| Crystal | Space group | System | Method | Result | measured |
|---|---|---|---|---|---|
| trigonal ordered Si0.5Ge0.5 | P3m1 | - | DFT-LDA | elastic stiffness coefficient c33 194.0 GPa; elastic stiffness coefficient c44 43.46 GPa; polycrystalline Poisson's ratio ν (Hill average) 0.243; empirical Vickers hardness estimate 8.032 GPa; isotropic aggregate VP 6.256 km s⁻¹; transverse sound velocity vt of the polycrystalline aggregate 3.647 km s⁻¹ | - |
| tetragonal NaLaSn2O6 | P4/mmm | - | DFT (PBE) | elastic stiffness coefficient c33 267.7 GPa; elastic stiffness coefficient c44 61.18 GPa; polycrystalline Poisson's ratio ν (Hill average) 0.280; isotropic aggregate VP 6.370 km s⁻¹; transverse sound velocity vt of the polycrystalline aggregate 3.523 km s⁻¹; Debye temperature derived from elastic moduli 489.0 K | - |
| tetragonal Ca2In3As3 | P4mm | - | DFT (PBEsol) | elastic stiffness coefficient c33 60.76 GPa; elastic stiffness coefficient c44 24.46 GPa | - |
| TiSSe | P3m1 | on the lattice of HfSSe | optB88-vdW | elastic stiffness coefficient c33 12.91 GPa; elastic stiffness coefficient c44 5.82 GPa | - |
| wurtzite aluminum antimonide | P6_3mc | - | revPBE | elastic stiffness coefficient c33 103.2 GPa; elastic stiffness coefficient c44 24.41 GPa | - |
| trigonal ordered Cd0.5Zn0.5S | P3m1 | - | DFT-LDA | elastic stiffness coefficient c33 137.2 GPa; elastic stiffness coefficient c44 21.12 GPa; polycrystalline Poisson's ratio ν (Hill average) 0.345; isotropic aggregate VP 4.728 km s⁻¹; transverse sound velocity vt of the polycrystalline aggregate 2.297 km s⁻¹; Debye temperature derived from elastic moduli 276.7 K | - |
| trigonal SrGe2Si2 | P-3m1 | - | DFT (r2SCAN) | elastic stiffness coefficient c33 80.63 GPa; elastic stiffness coefficient c44 47.86 GPa; polycrystalline Poisson's ratio ν (Hill average) 0.241; isotropic aggregate VP 4.778 km s⁻¹; transverse sound velocity vt of the polycrystalline aggregate 2.790 km s⁻¹; Debye temperature derived from elastic moduli 324.3 K | - |
| tetragonal LaPdSb2 | P4/nmm | - | DFT (PBEsol) | elastic stiffness coefficient c33 96.64 GPa; elastic stiffness coefficient c44 32.05 GPa; polycrystalline Poisson's ratio ν (Hill average) 0.306; isotropic aggregate VP 3.726 km s⁻¹; transverse sound velocity vt of the polycrystalline aggregate 1.972 km s⁻¹; Debye temperature derived from elastic moduli 224.9 K | - |
| tetragonal PbSiGe2 | P-4m2 | - | DFT (r2SCAN) | elastic stiffness coefficient c33 94.17 GPa; elastic stiffness coefficient c44 41.58 GPa; polycrystalline Poisson's ratio ν (Hill average) 0.247; isotropic aggregate VP 4.168 km s⁻¹; transverse sound velocity vt of the polycrystalline aggregate 2.416 km s⁻¹; Debye temperature derived from elastic moduli 269.6 K | - |
| rhombohedral ZnTlGaO4 | R3m | - | DFT (PBE) | elastic stiffness coefficient c33 213.4 GPa; elastic stiffness coefficient c44 47.53 GPa; polycrystalline Poisson's ratio ν (Hill average) 0.354; isotropic aggregate VP 5.160 km s⁻¹; transverse sound velocity vt of the polycrystalline aggregate 2.454 km s⁻¹; Debye temperature derived from elastic moduli 351.9 K | - |
| rhombohedral lithium metaarsenate | R-3c | - | DFT-LDA | elastic stiffness coefficient c33 97.35 GPa; elastic stiffness coefficient c44 27.00 GPa; polycrystalline Poisson's ratio ν (Hill average) 0.263; isotropic aggregate VP 4.941 km s⁻¹; transverse sound velocity vt of the polycrystalline aggregate 2.804 km s⁻¹; Debye temperature derived from elastic moduli 428.4 K | - |
| CdHgS2 | P-4m2 | - | DFT (PBE) | elastic stiffness coefficient c33 63.36 GPa; elastic stiffness coefficient c44 24.68 GPa | - |
| Mg2GeSiO6 | R3 | - | DFT (r2SCAN) | elastic stiffness coefficient c33 340.5 GPa; elastic stiffness coefficient c44 98.98 GPa; polycrystalline Poisson's ratio ν (Hill average) 0.250; isotropic aggregate VP 9.012 km s⁻¹; transverse sound velocity vt of the polycrystalline aggregate 5.205 km s⁻¹; Debye temperature derived from elastic moduli 820.4 K | - |
| tetragonal CsCdIBr2 | P4/mmm | - | DFT (PBE) | elastic stiffness coefficient c33 38.18 GPa; elastic stiffness coefficient c44 8.05 GPa; polycrystalline Poisson's ratio ν (Hill average) 0.298; isotropic aggregate VP 2.786 km s⁻¹; transverse sound velocity vt of the polycrystalline aggregate 1.495 km s⁻¹; Debye temperature derived from elastic moduli 147.3 K | - |
| 3R-WSe2 | R3m | - | rev-vdW-DF2 | elastic stiffness coefficient c33 44.61 GPa; elastic stiffness coefficient c44 15.63 GPa | - |
| hexagonal NaCuAs | P6_3/mmc | - | DFT (r2SCAN) | elastic stiffness coefficient c33 40.23 GPa; elastic stiffness coefficient c44 14.22 GPa; polycrystalline Poisson's ratio ν (Hill average) 0.296; isotropic aggregate VP 4.114 km s⁻¹; transverse sound velocity vt of the polycrystalline aggregate 2.213 km s⁻¹; Debye temperature derived from elastic moduli 268.9 K | - |
| C14 Laves phase CaLi2 | P63/mmc | on the lattice of CaMg2 | DFT (PBEsol) | elastic stiffness coefficient c33 30.11 GPa; elastic stiffness coefficient c44 6.81 GPa; polycrystalline Poisson's ratio ν (Hill average) 0.273; isotropic aggregate VP 4.915 km s⁻¹; transverse sound velocity vt of the polycrystalline aggregate 2.748 km s⁻¹; Debye temperature derived from elastic moduli 301.3 K | - |
| wurtzite cadmium telluride | - | - | DFT (PBEsol) | elastic stiffness coefficient c33 71.29 GPa; elastic stiffness coefficient c44 11.82 GPa; polycrystalline Poisson's ratio ν (Hill average) 0.351; isotropic aggregate VP 3.216 km s⁻¹; transverse sound velocity vt of the polycrystalline aggregate 1.540 km s⁻¹; Debye temperature derived from elastic moduli 158.8 K | CdTe (F-43m): Debye temperature 158 K; CdTe (zincblende, F-43m): Poisson's ratio 0.41, longitudinal speed of sound 3.35 km/s, transverse speed of sound 1.7 km/s (300 K) |
| tetragonal niobium nitride | I4_1md | - | DFT (r2SCAN) | elastic stiffness coefficient c33 647.0 GPa; elastic stiffness coefficient c44 221.6 GPa; polycrystalline Poisson's ratio ν (Hill average) 0.204; isotropic aggregate VP 8.981 km s⁻¹; transverse sound velocity vt of the polycrystalline aggregate 5.478 km s⁻¹; Debye temperature derived from elastic moduli 813.2 K | NbN (hexagonal epsilon-NbN, P63/mmc): Poisson's ratio 0.272 (ceramic, 300 K, ultrasonic interferometry), longitudinal speed of sound 8.77 km/s (ceramic, 300 K, ultrasonic interferometry), transverse speed of sound 4.91 km/s (ceramic, 300 K, ultrasonic interferometry), Debye temperature 738 K (ceramic, 300 K, from elastic constants, ultrasonic interferometry) |
| 6H-silicon carbide | P6_3mc | initialized in the P63mc phase | DFT-LDA | elastic stiffness coefficient c33 561.8 GPa; elastic stiffness coefficient c44 163.8 GPa; total energy per atom referenced to the wurtzite (B4) structure -3.34 meV atom⁻¹; polycrystalline Poisson's ratio ν (Hill average) 0.172; empirical Vickers hardness estimate 28.92 GPa; isotropic aggregate VP 12.18 km s⁻¹ | C33 564 GPa (6H, single crystal, 298 K, mixed polytype specimen, predominantly 6H), C44 169 GPa (6H, single crystal), Poisson's ratio 0.16 (α (mainly 6H), ceramic, hot-pressed, Al-based sintering aid, ultrasonic wave speeds), Knoop hardness 2480 kgf/mm² (6H), longitudinal speed of sound 13300 m/s, or 13.3 km/s (6H, 300 K, ultrasonic resonance) |
| SnGeSeTe | R3m | - | DFT-LDA | elastic stiffness coefficient c33 55.81 GPa; elastic stiffness coefficient c44 40.07 GPa; polycrystalline Poisson's ratio ν (Hill average) 0.225; isotropic aggregate VP 3.700 km s⁻¹; transverse sound velocity vt of the polycrystalline aggregate 2.203 km s⁻¹; Debye temperature derived from elastic moduli 245.2 K | - |
| hexagonal NaSnN | P6_3mc | - | DFT (PBEsol) | elastic stiffness coefficient c33 89.02 GPa; elastic stiffness coefficient c44 15.34 GPa; polycrystalline Poisson's ratio ν (Hill average) 0.253; isotropic aggregate VP 4.559 km s⁻¹; transverse sound velocity vt of the polycrystalline aggregate 2.621 km s⁻¹; Debye temperature derived from elastic moduli 334.9 K | - |
| Be5Zn | P6/mmm | - | DFT (PBE) | elastic stiffness coefficient c33 280.6 GPa; elastic stiffness coefficient c44 104.8 GPa; polycrystalline Poisson's ratio ν (Hill average) 0.157; isotropic aggregate VP 8.497 km s⁻¹; transverse sound velocity vt of the polycrystalline aggregate 5.420 km s⁻¹; Debye temperature derived from elastic moduli 841.1 K | - |
| hexagonal NaVSeS | P-6m2 | - | DFT-LDA | elastic stiffness coefficient c33 147.5 GPa; elastic stiffness coefficient c44 44.68 GPa; polycrystalline Poisson's ratio ν (Hill average) 0.234; isotropic aggregate VP 5.686 km s⁻¹; transverse sound velocity vt of the polycrystalline aggregate 3.353 km s⁻¹; Debye temperature derived from elastic moduli 432.9 K | - |
| LaSc2S4I | P4/mmm | on the lattice of LaSc2S4Br | DFT (r2SCAN) | elastic stiffness coefficient c33 81.89 GPa; elastic stiffness coefficient c44 5.66 GPa; polycrystalline Poisson's ratio ν (Hill average) 0.384 | - |
| tetragonal KAg2NbS4 | I-42m | - | DFT (PBE) | elastic stiffness coefficient c33 27.06 GPa; elastic stiffness coefficient c44 9.46 GPa; polycrystalline Poisson's ratio ν (Hill average) 0.402; isotropic aggregate VP 3.280 km s⁻¹; transverse sound velocity vt of the polycrystalline aggregate 1.326 km s⁻¹; Debye temperature derived from elastic moduli 150.9 K | - |
| wurtzite aluminum nitride | - | - | DFT-LDA | elastic stiffness coefficient c33 370.6 GPa; elastic stiffness coefficient c44 119.3 GPa; polycrystalline Poisson's ratio ν (Hill average) 0.240; empirical Vickers hardness estimate 19.35 GPa; isotropic aggregate VP 10.56 km s⁻¹; transverse sound velocity vt of the polycrystalline aggregate 6.181 km s⁻¹ | C33 388.5 GPa (single crystal, ultrasonic pulse-echo), C44 118 GPa (hexagonal, single crystal, 298 K), Poisson's ratio 0.25 (ceramic, hot-pressed), Vickers hardness 12 GPa (ceramic, hot-pressed), longitudinal speed of sound 10.79 km/s (ceramic, average over several tests, plate impact tests), transverse speed of sound 6333 m/s (wurtzite) |
| hexagonal BaPd5 | P6/mmm | cell parameters taken from CaPd5 | DFT (PBEsol) | elastic stiffness coefficient c33 277.2 GPa; elastic stiffness coefficient c44 65.08 GPa; polycrystalline Poisson's ratio ν (Hill average) 0.334; isotropic aggregate VP 4.897 km s⁻¹; transverse sound velocity vt of the polycrystalline aggregate 2.446 km s⁻¹; Debye temperature derived from elastic moduli 314.8 K | - |
| delafossite copper scandium oxide | R-3m | - | DFT (PBEsol) | elastic stiffness coefficient c33 393.2 GPa; elastic stiffness coefficient c44 19.66 GPa; polycrystalline Poisson's ratio ν (Hill average) 0.357; isotropic aggregate VP 6.745 km s⁻¹; transverse sound velocity vt of the polycrystalline aggregate 3.183 km s⁻¹; Debye temperature derived from elastic moduli 459.1 K | - |
| tetragonal ordered Ga0.75Al0.25P | P-4m2 | - | DFT (PBE) | elastic stiffness coefficient c33 125.4 GPa; elastic stiffness coefficient c44 63.34 GPa; polycrystalline Poisson's ratio ν (Hill average) 0.236; empirical Vickers hardness estimate 7.591 GPa; isotropic aggregate VP 6.370 km s⁻¹; transverse sound velocity vt of the polycrystalline aggregate 3.745 km s⁻¹ | - |
| tetragonal YSc2GaN4 | P4/mmm | cell parameters taken from YSc2InN4 | DFT (PBE) | elastic stiffness coefficient c33 193.5 GPa; elastic stiffness coefficient c44 120.2 GPa; polycrystalline Poisson's ratio ν (Hill average) 0.197; isotropic aggregate VP 7.337 km s⁻¹; transverse sound velocity vt of the polycrystalline aggregate 4.508 km s⁻¹; Debye temperature derived from elastic moduli 633.7 K | - |
| wurtzite boron nitride | - | - | optB88-vdW | elastic stiffness coefficient c33 1016 GPa; elastic stiffness coefficient c44 332.9 GPa; polycrystalline Poisson's ratio ν (Hill average) 0.117; empirical Vickers hardness estimate 58.15 GPa; isotropic aggregate VP 16.03 km s⁻¹; transverse sound velocity vt of the polycrystalline aggregate 10.56 km s⁻¹ | Knoop hardness 33.3 GPa (Knoop microhardness), longitudinal speed of sound 16000 m/s (wurtzite, orientational average, inelastic X-ray scattering), transverse speed of sound 11450 m/s (wurtzite, orientational average, inelastic X-ray scattering); BN (F-43m): Poisson's ratio 0.12 (single crystal, dense-aggregate value from single-crystal elastic constants) |